DFT results

When MgMo2O4 (Fd-3m) is calculated with r²SCANh, the average volume per atom is 12 A^3/atom.
We ran r2SCAN meta-GGA on AlSb (F-43m, #216) and found that its average volume per atom is 29 A^3/atom. When it is measured, the volume is 28.86 Å³/atom (diffraction).
When Sr2Ca(PO4)2 (R-3m) is calculated with r2SCAN meta-GGA, the average volume per atom is 12 A^3/atom.
We ran r²SCAN+rVV10 on MgCN2 (R-3m) and found that its average volume per atom is 11 A^3/atom.